First-principles data

[LDA] SnZn3 (Pm-3m) (remark: without LO-TO splitting): highest-frequency Γ mode without LO–TO splitting = 187 cm⁻¹
[LDA] rhombohedral Mn1 O3 Sr1 (#167), alternating spin-up and spin-down (0001) planes: net spin moment = 0.00 μB per atom
[r2SCAN] orthorhombic Cs2 Hf1 Na2 Te4 (#21): E_f = -1.20 eV per atom
[HSE06] monoclinic ordered In0.6Al0.4As0.4Sb0.6 (#8): minimum distance from As to its nearest neighbors = 2.481 angstrom, largest As–ligand distance in the first coordination shell = 2.677 angstrom
[HISS] Kr (Im-3m), at 1 GPa: computed band gap Eg = 9.39 eV; vs measured: Kr (solid) at ambient pressure: band gap 11.6 eV (direct)
[MACE-MPA-0 (machine-learned potential)] tetragonal Al1 Ir4 Ta3 (#123): E_f = -0.70 eV per atom
[HSE06] tetragonal ordered Mg4Ag3Al0.5In0.5 (#139): computed band gap Eg = 0.00 eV
[DD-PBE0] cubic Ba2 Bi1 O6 P1 (#225): computed smallest direct gap = 4.728 eV
[WC] MgMnF6 (P312) (remark: doubtful): hole conductivity effective mass (directional harmonic mean) = 5.152 m₀
[Tersoff (force field)] SiO2 (P1), +2% uniaxial strain along [100], other dimensions held: total energy per atom referenced to zero strain = 3.429 meV atom⁻¹, uniaxial tensile stress (negative in compression) = 2.160 GPa
[AM05] monoclinic Bi1 Fe1 Te1 (#14), at the lattice parameters of FeSbTe (remark: doubtful: the gap is so narrow that the bands may be inverted): effective mass of electrons = 0.74 m₀
[rev-vdW-DF2] rhombohedral Nb1 Se2 (#160): mass density = 6.452 g/cm^3, average distance from each atom to its closest neighbor = 2.607 angstrom, a = 3.456 angstrom, c = 37.44 angstrom, mean bond length between the Nb site and its 6 nearest neighbours = 2.607 angstrom; vs measured: Nb1 Se2 (P63/mmc): density 6480 kg/m³
[PET-OMat-S (machine-learned potential)] trigonal Al3 As3 B1 Sb1 (#156) (remark: without LO-TO splitting): highest-frequency Γ mode without LO–TO splitting = 582 cm⁻¹
[PET-OMAD-S (machine-learned potential)] monoclinic ordered In0.375Ga0.5Al0.125N (#6): V/N = 12.8 Å^3/atom
[PBEsol] Sr2ZrSnO6 (P21/c): effective mass of electrons = 0.57 m₀
[PBEsol+SOC] monoclinic Al2 Co6 Ga3 In1 (#8): mean density of states in a window of roughly ±0.4 eV centred on EF = 0.618 states/eV per atom
[PBEsol] hexagonal FeGe, [11-20] axis strained uniaxially by +0.8%: a = 4.910 angstrom, c = 3.984 angstrom, mass density = 7.650 g/cm^3, average distance from each atom to its closest neighbor = 2.448 angstrom, minimum distance from Ge to its nearest neighbors = 2.446 angstrom, largest Ge–ligand distance in the first coordination shell = 2.476 angstrom; vs measured: FeGe (B35 (CoSn-type) kagome, above CDW transition, P6/mmm): a = 4.983, c = 4.049 Å (single crystal, 150 K, synchrotron single-crystal XRD)
[r2SCAN] tetragonal Ga1 Ni2 Ru1 (#123) (remark: doubtful): net spin moment = 0.54 μB per atom
[r2SCAN] tetragonal Ag1 Au1 Ti1 (#107): mass density = 11.57 g/cm^3, average distance from each atom to its closest neighbor = 2.803 angstrom, a = 3.417 angstrom, c = 8.671 angstrom, mean bond length between the Ti site and its 10 nearest neighbours = 2.828 angstrom
[SevenNet-0 (machine-learned potential)] monoclinic ordered Cd0.2Zn0.8Se0.6Te0.4 (#8), (001) in-plane biaxial strain of +0.8%: V/N = 27.2 Å^3/atom
[HSE06] tetragonal Co1 Cu8 (#139) (remark: doubtful: it includes the strain energy of another functional's geometry): E_f = 0.03 eV per atom
[r2SCAN+rVV10] MoO3-II (P21/m), +3% uniaxial strain along [100]: V/N = 12.5 Å^3/atom; vs measured: unstrained MoO3 (Pnma): volume 12.69 Å³/atom (diffraction)
[PBEsol+DMFT] Ni5Ge (C2/m): largest long-lived d-shell local moment in the paramagnetic state = 0.201 μ_B, maximum short-time (τ = 0) d-shell moment = 1.020 μ_B, quasi-particle mass in units of the bare band mass = 1.782
[SevenNet-l3i5 (machine-learned potential)] monoclinic Co5 Rh1 (#12): V/N = 11.4 Å^3/atom